Benchmark for Gd2OS2 (P21/c)

Volume. Calculations give 19.75 Å³/atom with r2SCAN+rVV10, 20.32 Å³/atom with PBE+U, 20.17 Å³/atom with PBE, 19.29 Å³/atom with PBEsol, 20 Å³/atom with r2SCAN and 19.47 Å³/atom with PET-OMat-S+D3(BJ) (machine-learned potential). Experiment gives 19.89 Å³/atom (293 K, diffraction).